DFT results

According to r2SCAN+D3(BJ)-ATM, Cs₂GaCl₅ (I4mm) has a volume per atom of 33.8 A^3/atom. At the HSE06 level, KMgCuS₂ (P2/c) (at 1.5 GPa) shows a volume per atom of 22.8 A^3/atom. At the rVV10 level, ordered GeI₁.₂₅Br₀.₇₅ (Cm) shows a volume per atom of 34.2 A^3/atom. At the PET-MAD-S 1.6 (machine-learned potential) level, WTi3CN (Amm2) shows a volume per atom of 12.4 A^3/atom. According to HSE06, CaZnSn (P6₃mc) (at 1 GPa) has a volume per atom of 23.5 A^3/atom. As measured, CaZnSn (P63mc) at ambient pressure has a volume of 23.86 Å³/atom (diffraction). At the PET-OMAD-S (machine-learned potential) level, AlB₄N₅ (R3m) (at 10 GPa) shows a volume per atom of 6.5 A^3/atom. At the rVV10 level, YBr3 (C2/m) shows a volume per atom of 34.4 A^3/atom. According to PBEsol, BeZnTe2 (Pmn21) has a volume per atom of 24.8 A^3/atom. At the LDA level, VRhSb (F4̄3m) shows a volume per atom of 17.6 A^3/atom. According to HSE06, BaMg₂AgSi (I4mm) has a volume per atom of 25.4 A^3/atom. According to r2SCAN, ZnIn2SnP4 (I-42m) has a volume per atom of 24.2 A^3/atom. According to PBEsol, TaNbCo4Al6 (I4/mmm) (-0.5% biaxial strain in the (100) plane) has a volume per atom of 12.8 A^3/atom. According to PBEsol, MgZn₂In₂Se₆ (P1) (under biaxial strain of +2% in the (100) plane) has a volume per atom of 26.4 A^3/atom. At the r2SCAN level, Ra₂SrWO₆ (C2/m) shows a volume per atom of 16.4 A^3/atom. According to WC, SrAu₂Al₂ (I4/mmm) has a volume per atom of 21.3 A^3/atom. At the LDA level, tellurium (Cmmm) shows a volume per atom of 30.4 A^3/atom. Measurements on Te (P3121) find a volume of 33.94 Å³/atom (diffraction). According to OFR2, Hf2MoRu (P4/mmm) has a volume per atom of 17.2 A^3/atom. According to vdW-DF3-opt1, CuGa3Sb2Se2 (P-4m2) has a volume per atom of 25.2 A^3/atom. At the optB88-vdW level, Mg₃Sr (Fm3̄m) shows a volume per atom of 28.0 A^3/atom. At the PET-OMat-S (machine-learned potential) level, PdPtAuCu₂ (Cm) (at 2.5 GPa) shows a volume per atom of 14.4 A^3/atom. According to PBEsol, RbKS (Pnma) has a volume per atom of 31.5 A^3/atom. At the r2SCAN level, AuGaS2 (I-42d) shows a volume per atom of 21.1 A^3/atom. According to r2SCAN, NaCaSeCl (R3m) has a volume per atom of 25.3 A^3/atom. According to r2SCAN, CdPbSSe (P3m1) has a volume per atom of 31.5 A^3/atom. According to HSE06+D3, Mg₂Sc₂S₂Se₃ (P3̄m1) has a volume per atom of 24.6 A^3/atom. According to r2SCAN+D3(BJ), ordered Hg₀.₂Mg₀.₈S₀.₂Te₀.₈ (R3m) has a volume per atom of 31.2 A^3/atom. At the r2SCAN level, HfPtCuIn (F4̄3m) shows a volume per atom of 17.0 A^3/atom. At the r2SCAN level, ordered Sn₀.₂₅Ge₀.₁₂₅Si₀.₆₂₅ (P4̄2m) (uniaxial strain ε = +4.5% along [110]) shows a volume per atom of 24.4 A^3/atom. At the PET-OMat-S (machine-learned potential) level, Co₂HfV (P4/mmm) shows a volume per atom of 14.1 A^3/atom. According to HISS, CdSiP2 (I-42d) has a volume per atom of 21.0 A^3/atom. At the r2SCAN+SOC level, ZrHf₂Ru (P4mm) shows a volume per atom of 19.7 A^3/atom. At the r2SCAN+D3(BJ) level, Hf₃Sc₃Ru₄Ga₂ (I4/mmm) shows a volume per atom of 16.9 A^3/atom.